Simulation summary

r2SCAN meta-GGA run on Re2P (rhenium phosphide) (#62) finished: volume per atom = 13.6 Å³ per atom [measured: volume = 13.62 Å³/atom (diffraction)]
r2SCAN meta-GGA run on NiAsTe (P213) finished: volume per atom = 18.7 Å³ per atom
r2SCAN meta-GGA run on MgSc4Al6O16 (magnesium scandium aluminum oxide) (#13) finished: volume per atom = 11.2 Å³ per atom
r2SCAN+rVV10 run on RhPdZnIn (F-43m) finished: volume per atom = 15.1 Å³ per atom
r2SCAN+rVV10 run on H26K28O (#8) finished: volume per atom = 22.7 Å³ per atom
r2SCAN+U run on Fe2Ga2La2O13Sr4 (#65) finished: volume per atom = 13.4 Å³ per atom
r2SCAN meta-GGA run on Fe4Ir3Al (Immm) finished: volume per atom = 13.2 Å³ per atom
r2SCAN meta-GGA run on Ba5HfIn3O18Ta3 (#2) finished: volume per atom = 14.2 Å³ per atom
r2SCAN meta-GGA run on B24Mo8Pt3Sc2Ti11 (#47) finished: volume per atom = 10.4 Å³ per atom
r2SCAN meta-GGA run on ScZrNi6 intermetallic (#187) finished: volume per atom = 12.7 Å³ per atom
r2SCAN meta-GGA run on SrO2 (strontium oxide) (#152) finished: volume per atom = 14.3 Å³ per atom [measured: SrO2 (I4/mmm): volume = 13.76 Å³/atom (diffraction)]
r2SCAN meta-GGA run on Ba7Zr8O24 (barium zirconium oxide) (#221) finished: volume per atom = 15.2 Å³ per atom
r2SCAN meta-GGA run on ScCrO3 (Pnma) finished: volume per atom = 9.9 Å³ per atom
r2SCAN meta-GGA run on Zr2Ni3Pd3 intermetallic (#156) finished: volume per atom = 14.5 Å³ per atom
r2SCAN meta-GGA run on LaNbO4 (I41/amd) finished: volume per atom = 16.5 Å³ per atom [measured: LaNbO4 (C2/c): volume = 13.95 Å³/atom (diffraction)]
r2SCANh run on VS (P21/m) finished: volume per atom = 16.4 Å³ per atom [measured: VS (P63/mmc): volume = 14.21 Å³/atom (diffraction)]